Formula & Symmetry & System & Method & Remark & Result & experiment \\
\hline
ordered Ba$_{0.5}$Sr$_{0.5}$ZnNF & P2$_{1}$/m, #11 & 2 + 2 superlattice & HSE06@PBE & - & computed band gap 2.38 eV & - \\
Sr2SeSO6 & No. 2 & (2+2) SL & revPBE+D3(BJ) & - & computed band gap 3.48 eV & - \\
Ga3PAs2 & I-4m2 & - & GGA-PBE & - & ρ$_{calc}$ 4.749 g/cm³; mean NN distance 2.443 Å; cell length a 4.009 Å; cell parameter along the c axis 16.97 Å; mean interatomic distance between gallium and its 4 nearest neighbouring atoms 2.453 Å & - \\
rock-salt NaCl & - & - & BLYP & - & volume per atom 23.7 A^3/atom & volume = 22.19 Å³/atom (diffraction) \\
magnesium chloride (MgCl$_{2}$) & - & 2D sheet, two layers, turned 180°, Cl over Cl & DFT-LDA & - & computed band gap 5.60 eV & - \\
hexagonal GaP & - & - & GFN1-xTB (tight binding) & - & volume per atom 22.5 A^3/atom & GaP (F-43m): volume = 20.24 Å³/atom (diffraction) \\
SnSSe & - & sheet, two layers, turned 180°, Se over S & DFT-LDA & doubtful & ionisation energy 6.43 eV & - \\
ordered In$_{0.5}$Al$_{0.5}$Sb$_{0.25}$As$_{0.5}$P$_{0.25}$ & Pmm2, #25 & 2 + 2 superlattice & GGA-PBE & doubtful: the gap is so narrow that the bands may be inverted & electron band mass 0.05 mₑ & - \\